Calculated properties

When InB2N3 [P6_3/m, No. 176] (at 2 GPa) is calculated with optB88-vdW, the mean atomic volume is 10.9 A^3/atom.
When HfTa2CrC3 [R3m, No. 160] is calculated with PET-OMat-S (machine-learned potential), the mean atomic volume is 12.1 A^3/atom.
We ran PET-MAD-S 1.6 (machine-learned potential) on Zr2GeP3 [P-4m2, No. 115] and found that its mean atomic volume is 17.4 A^3/atom.
We ran DFT-r2SCAN on NbMoIr6 [P-6m2, No. 187] (+0.8% uniaxial strain along [1-100]) and found that its mean atomic volume is 14.7 A^3/atom.
When C6H10N2O4 [Ibam] (at 8 GPa) is calculated with r2SCAN+D3(BJ), the mean atomic volume is 6.6 A^3/atom. Measurements on C6H10N2O4 (Ibam) at ambient pressure find a volume of 8.17 Å³/atom (293 K, diffraction).
We ran DFT-PBEsol on Hf3NbO8 [Cmmm] (+1% uniaxial strain along [001]) and found that its mean atomic volume is 10.6 A^3/atom.
When wolframite InTaO4 [P2/c, No. 13] (+1% biaxial strain in the (001) plane) is calculated with PET-OMat-S (machine-learned potential), the mean atomic volume is 12.7 A^3/atom. In experiments on unstrained InTaO4 (P2/c), the volume is 11.98 Å³/atom (diffraction).
When güggenite (MgCu2O3) (-1% uniaxial strain along [100]) is calculated with DFT-r2SCAN, the mean atomic volume is 9.9 A^3/atom. When unstrained MgCu2O3 (Pmmn) is measured, the volume is 9.94 Å³/atom (diffraction).